{"formula": "BaCaAl4O8", "sg": "Imm2", "xc": "DFT-r2SCAN", "average volume per atom [A^3/atom]": 13.1}
{"formula": "Ag₂HgSnSe₃S", "sg": "Cm", "xc": "r2SCAN+rVV10", "average volume per atom [A^3/atom]": 26.6}
{"formula": "LiLuSiO₄", "sg": "Pnma", "xc": "DFT-r2SCAN", "average volume per atom [A^3/atom]": 11.6}
{"formula": "Ag₂HgSnTe₂S₂", "sg": "C2", "xc": "r2SCAN+rVV10", "average volume per atom [A^3/atom]": 28.2}
{"formula": "PbZrO₃", "sg": "P4mm", "xc": "DFT-r2SCAN", "average volume per atom [A^3/atom]": 14.6, "measured": "PbZrO3 (Pbam): volume 14.25 Å³/atom (300 K, diffraction)"}
{"formula": "LaTaO₄", "sg": "C2/c", "xc": "DFT-r2SCAN", "average volume per atom [A^3/atom]": 13.8, "measured": "LaTaO4 (Cmc21): volume 13.63 Å³/atom (diffraction)"}
{"formula": "Ag₂MgMnO₄", "sg": "P2/m", "xc": "r2SCAN+U", "average volume per atom [A^3/atom]": 11.8}
{"formula": "CsBO₂", "sg": "R-3c", "xc": "DFT-r2SCAN", "average volume per atom [A^3/atom]": 18.9, "measured": "volume 18.71 Å³/atom (diffraction)"}
{"formula": "CaAgBi", "sg": "P6₃mc", "xc": "r2SCAN+rVV10", "average volume per atom [A^3/atom]": 26.1}
{"formula": "Sn₂O(CN₂)", "sg": "Pccn", "xc": "DFT-r2SCAN", "average volume per atom [A^3/atom]": 17.1}
{"formula": "eitelite Na₂Mg(CO₃)₂", "xc": "DFT-r2SCAN", "average volume per atom [A^3/atom]": 10.4, "measured": "volume 10.52 Å³/atom (diffraction)"}
{"formula": "GdCuO3", "sg": "Pnma", "xc": "DFT-r2SCAN", "average volume per atom [A^3/atom]": 11.6}
{"formula": "NaCuZrS₃", "sg": "Cmcm", "xc": "DFT-r2SCAN", "average volume per atom [A^3/atom]": 19.6}
{"formula": "CaGaTaO5", "sg": "C2/c", "xc": "DFT-r2SCAN", "average volume per atom [A^3/atom]": 13.0}
{"formula": "Zr₃O₃N₂", "sg": "Cmcm", "xc": "DFT-r2SCAN", "average volume per atom [A^3/atom]": 14.3}
{"formula": "NaAg₃S₂", "sg": "Fd-3m", "xc": "DFT-r2SCAN", "average volume per atom [A^3/atom]": 19.9, "measured": "volume 19.66 Å³/atom (diffraction)"}
{"formula": "Al2Si4O10(O2)", "sg": "P-1", "xc": "r2SCAN+rVV10", "average volume per atom [A^3/atom]": 11.9}
{"formula": "HfCu₂P₂", "sg": "P-3m1", "xc": "DFT-r2SCAN", "average volume per atom [A^3/atom]": 15.2}
{"formula": "MgBe₂Te₃", "sg": "Cc", "xc": "r2SCAN+rVV10", "average volume per atom [A^3/atom]": 25.7}
{"formula": "Ba₃Ta₂VO₉", "sg": "P-3m1", "xc": "r2SCAN+U", "average volume per atom [A^3/atom]": 13.7}
{"formula": "TiF", "sg": "R-3m", "xc": "r2SCAN+rVV10", "average volume per atom [A^3/atom]": 12.9}
{"formula": "FeAl(BO₃)₂", "sg": "R-3", "xc": "r2SCAN+U", "average volume per atom [A^3/atom]": 8.5}
{"formula": "B20 PtAl", "sg": "P213", "xc": "DFT-r2SCAN", "average volume per atom [A^3/atom]": 14.5}
{"formula": "NiCoRhO₄", "sg": "P4₁22", "xc": "r2SCAN+U", "average volume per atom [A^3/atom]": 10.6}